Simulation summary

We ran AM05 on LiCu3ZrTe4 (P-43m) and found that its volume per atom is 25.5 Å³ per atom.
We ran OFR2 on Li5PSe (P4/mmm) and found that its volume per atom is 14.7 Å³ per atom.
When orthorhombic VPSe (Immm, #71) ((001) biaxial strain, ε = +2.25%) is calculated with DFT (r2SCAN), the volume per atom is 16.0 Å³ per atom.
We ran DFT (r2SCAN) on monoclinic barium bismuth oxide (C2/m, #12) and found that its volume per atom is 16.6 Å³ per atom. Measurements on BaBiO3 (C2/m) find a volume of 16.35 Å³/atom (diffraction).
We ran hybrid DFT (HSE06) on rhombohedral Ga₆C₃N₂ (R3̄m, #166) and found that its volume per atom is 12.1 Å³ per atom.
We ran DFT (r2SCAN) on monoclinic SnGeSi₇C₃ (Cm, #8) and found that its volume per atom is 15.7 Å³ per atom.
We ran hybrid DFT (HSE06) on rhombohedral gold aluminum gallium oxide Au₂AlGaO₄ (R3̄m, #166) and found that its volume per atom is 11.6 Å³ per atom.
When orthorhombic gallium bismuth selenide GaBiSe₄ (Cmmm, #65) is calculated with DFT (r2SCAN), the volume per atom is 27.3 Å³ per atom.
When L10 AuCu is calculated with DFT (PBEsol), the volume per atom is 14.2 Å³ per atom. In the lab, AuCu (P4/mmm) shows a volume of 14.39 Å³/atom (diffraction).
When rhombohedral mercury strontium arsenide Hg₄SrAs₂ (R3̄m, #166) is calculated with PET-OMAD-S (machine-learned potential), the volume per atom is 24.1 Å³ per atom.
We ran DFT (PBEsol) on tetragonal erbium titanium silicide ErTiSi (P4/nmm, #129) and found that its volume per atom is 19.9 Å³ per atom.
When Fe4IrNiSi2 (P-4m2) is calculated with DFT (r2SCAN), the volume per atom is 11.7 Å³ per atom.
When cubic lanthanum nitride LaN₂ (Fm3̄m, #225) is calculated with HSEsol, the volume per atom is 15.8 Å³ per atom.
We ran DFT (r2SCAN) on SnSi5C6 (R3) (-1% uniaxial strain along [0001]) and found that its volume per atom is 11.1 Å³ per atom.
When monoclinic NbSCl₂ (C2, #5) is calculated with r2SCAN+D3(BJ), the volume per atom is 23.2 Å³ per atom.
We ran MACE-MPA-0+D3(BJ) (machine-learned potential) on phenanthrene (C₁₄H₁₀) (3 GPa) (remark: doubtful: it relaxed to a cell whose proportions differ from the given one's by over 8%) and found that its volume per atom is 8.5 Å³ per atom. When C14H10 (P21) at ambient pressure is measured, the volume is 10.09 Å³/atom (diffraction).
When rhombohedral sodium holmium oxide NaHoO₂ (R3̄m, #166) is calculated with DFT (PBEsol), the volume per atom is 13.5 Å³ per atom.
When tetragonal CdPb₃S₂SeTe (I4mm, #107) is calculated with DFT (PBEsol), the volume per atom is 27.5 Å³ per atom.
When hexagonal tantalum gallium carbide Ta₂GaC (P6₃/mmc, #194) (15 GPa) is calculated with DFT (PBEsol), the volume per atom is 13.1 Å³ per atom.
When tetragonal intermetallic Fe₄Pt₆CoNi (P4/mmm, #123) (8 GPa) is calculated with SevenNet-l3i5 (machine-learned potential), the volume per atom is 13.1 Å³ per atom.
When tetragonal lanthanum lutetium antimonide LaLuSb₂ (P4/mmm, #123) is calculated with PET-OMat-S (machine-learned potential), the volume per atom is 31.9 Å³ per atom.
We ran DFT (PBEsol) on tetragonal BaLuCuFeO₅ (P4mm, #99) (under uniaxial strain of +0.75% in the [110] direction) (remark: not the ground state) and found that its volume per atom is 12.2 Å³ per atom. Measurements on unstrained BaLuCuFeO5 (P4mm) find a volume of 12.58 Å³/atom (diffraction).
When tetragonal intermetallic Co₃Ni₂ (P4/mmm, #123) ((110) biaxial strain, ε = +2.25%) is calculated with DFT (PBEsol), the volume per atom is 10.6 Å³ per atom.
We ran DFT (PBEsol) on tetragonal copper aluminum telluride Cu₃AlTe₄ (I4̄2m, #121) (under uniaxial strain of -1% in the [001] direction) and found that its volume per atom is 25.5 Å³ per atom.
We ran PET-MAD-S 1.6 (machine-learned potential) on orthorhombic intermetallic MgRuGa (Amm2, #38) and found that its volume per atom is 14.7 Å³ per atom.
When tetragonal LaAsSb (P4/nmm, #129) is calculated with DFT (PBEsol), the volume per atom is 26.3 Å³ per atom.
We ran GFN1-xTB (tight binding) on Ga6PAs5 (C2) (+1% uniaxial strain along [100]) and found that its volume per atom is 23.8 Å³ per atom.
When Sr4CaZn (P4/mmm) (-2.4% biaxial strain in the (001) plane) is calculated with optPBE-vdW, the volume per atom is 42.2 Å³ per atom.
We ran DFT (r2SCAN) on KLiCrO4 (I-4) and found that its volume per atom is 17.5 Å³ per atom. In experiments on KLiCrO4 (Pna21), the volume is 15.01 Å³/atom (diffraction).
We ran DFT (r2SCAN) on Pb5Hf3Ti2O15 (R3m) (at 15 GPa) and found that its volume per atom is 12.4 Å³ per atom.
When orthorhombic HfSiO₄ (hafnium(IV) silicate) (Cmmm, #65) is calculated with MACE-MPA-0 (machine-learned potential), the volume per atom is 10.2 Å³ per atom. When HfSiO4 (I41/amd) is measured, the volume is 10.73 Å³/atom (diffraction).
When monoclinic barium vanadium iodide BaVI₄ (P2/m, #10) is calculated with BEEF-vdW, the volume per atom is 45.0 Å³ per atom.